Computed values

Calculations on Fe$_4$O$_5$ in No. 63 with DFT (r2SCAN) (remark: the magnetic order is undecided) yield a largest atomic moment of 3.68 μB, a magnetisation of 0.58 T, a size of the spin polarisation at Fermi level of 24 % and a lead of parallel spins over the best other order of -96 meV per magnetic atom.
Calculations on Mn$_2$FeSi in No. 216 with DFT (r2SCAN) yield a largest atomic moment of 2.96 μB, a magnetisation of 0.52 T and a size of the spin polarisation at Fermi level of 100 %.
With r2SCANh, we obtain for Ca$_2$Fe$_7$O$_{11}$ in No. 12 a largest atomic moment of 3.80 μB and a magnetisation of 0.00 T.
Calculations on Gd$_4$SnSe$_3$ in No. 139 with hybrid DFT (HSE06) (remark: the magnetic order is undecided) yield a largest atomic moment of 7.11 μB, a magnetisation of 0.00 T and a lead of parallel spins over the best other order of -6 meV per magnetic atom.
With DFT (PBEsol), we obtain for Li$_3$V$_2$Sb$_4$ in No. 194 (remark: the magnetic order is undecided) a largest atomic moment of 0.62 μB, a magnetisation of 0.05 T, a size of the spin polarisation at Fermi level of 5 % and a lead of parallel spins over the best other order of 1 meV per magnetic atom.
Experimentally, Cr3Te4 (C2/m) has an ordered moment of 2.68 μB (monoclinic, single crystal, for Cr, 3 K, field-dependent magnetization M(H)) and a saturation moment per atom of 0.986 μB (monoclinic). With DFT (r2SCAN), we obtain for Cr3Te4 in C2/m a largest atomic moment of 3.57 μB, a magnetisation of 0.66 T, a size of the spin polarisation at Fermi level of 99 % and a lead of parallel spins over the best other order of 29.9 meV per magnetic atom.
Calculations on K3V3O8 in P-3m1 with r2SCAN+U yield a largest atomic moment of 1.48 μB, a magnetisation of 0.00 T and a lead of parallel spins over the best other order of -4 meV per magnetic atom.
With DFT (r2SCAN), we obtain for YCoC in No. 131 a largest atomic moment of 1.34 μB, a magnetisation of 0.00 T, a size of the spin polarisation at Fermi level of 0.00 % and a lead of parallel spins over the best other order of -70 meV per magnetic atom.